Comparing methods with experiment: volume

CuAu II
- calculated, DFT (PBE): 15.02 Å³/atom
- calculated, revTPSS: 14.19 Å³/atom
- calculated, r2SCAN meta-GGA: 14.55 Å³/atom
- experiment: 14.44 Å³/atom (diffraction)

C12H8O4 (P-1)
- calculated, r2SCAN+rVV10: 10.47 Å³/atom
- experiment: 11.15 Å³/atom (diffraction)

Sr3TeO6 (P-1)
- calculated, HSE06 hybrid DFT: 14.44 Å³/atom
- calculated, r2SCAN meta-GGA: 14.46 Å³/atom
- experiment: 14.36 Å³/atom (296 K, diffraction)

TiSi2-type TiGe2
- calculated, DFT (PBE): 16.16 Å³/atom
- calculated, HSE06 hybrid DFT: 15.67 Å³/atom
- calculated, DFT-LDA: 15.13 Å³/atom
- calculated, MS-PBEl: 15.82 Å³/atom
- calculated, r2SCAN meta-GGA: 15.83 Å³/atom
- experiment: 15.97 Å³/atom (diffraction)

Mn3GaC (Pm-3m)
- calculated, r2SCAN+rVV10: 12.43 Å³/atom
- calculated, DFT (PBEsol): 10.63 Å³/atom
- calculated, PET-OMat-S (machine-learned potential): 11 Å³/atom
- calculated, HSE06 hybrid DFT: 14.33 Å³/atom
- calculated, r2SCAN meta-GGA: 12.59 Å³/atom
- experiment: 11.83 Å³/atom (diffraction)

C5H12CuN2O4 (P-1)
- calculated, r2SCAN+rVV10: 8.23 Å³/atom
- experiment: 8.57 Å³/atom (123 K, diffraction)

RbDy2Cl7 (Pnma)
- calculated, r2SCAN+rVV10: 27.3 Å³/atom
- experiment: 28.30 Å³/atom (diffraction)

C2H6N3O4PS (Cc)
- calculated, r2SCAN+rVV10: 10.42 Å³/atom
- experiment: 10.65 Å³/atom (120 K, diffraction)

EuAg2 (Imma)
- calculated, r2SCAN meta-GGA: 24.22 Å³/atom
- experiment: 24.68 Å³/atom (diffraction)
- experiment: 24.21 Å³/atom (diffraction)

KWO(P2O7) (P21/c)
- calculated, r2SCAN+U: 14.45 Å³/atom
- experiment: 14.34 Å³/atom (293 K, diffraction)

Ba2Ni9B6 (R-3c)
- calculated, r2SCAN meta-GGA: 12.14 Å³/atom
- experiment: 12.41 Å³/atom (diffraction)

Cr2(SO4)3 (R-3)
- calculated, BLYP: 13.29 Å³/atom
- calculated, DFT-LDA: 11.88 Å³/atom
- calculated, vdW-DF2: 13.07 Å³/atom
- calculated, r2SCAN meta-GGA: 12.4 Å³/atom
- calculated, DFT (PBE): 12.85 Å³/atom
- experiment: 12.30 Å³/atom (diffraction)

C14H10N4 (P-1)
- calculated, SevenNet-l3i5+D3(BJ) (machine-learned potential): 9.124 Å³/atom
- calculated, r2SCAN+D3(BJ): 9.379 Å³/atom
- calculated, r2SCAN+rVV10: 9.29 Å³/atom
- calculated, rVV10: 9.434 Å³/atom
- experiment: 9.92 Å³/atom (296 K, diffraction)

RbCdGeAs2 (P-1)
- calculated, DFT (PBEsol): 27.15 Å³/atom
- calculated, DFT (PBE): 29.37 Å³/atom
- calculated, r2SCAN meta-GGA: 28.14 Å³/atom
- calculated, PET-MAD-S 1.6 (machine-learned potential): 27.98 Å³/atom
- calculated, HSE06 hybrid DFT: 28.57 Å³/atom
- experiment: 27.30 Å³/atom (173 K, diffraction)

K2C5O9N8 (P-1)
- calculated, r2SCAN meta-GGA: 12.78 Å³/atom
- experiment: 12.75 Å³/atom (293 K, diffraction)

Na6MnS4 (P63mc)
- calculated, r2SCAN meta-GGA: 21.85 Å³/atom
- experiment: 22.37 Å³/atom (diffraction)
- experiment: 22.14 Å³/atom (diffraction)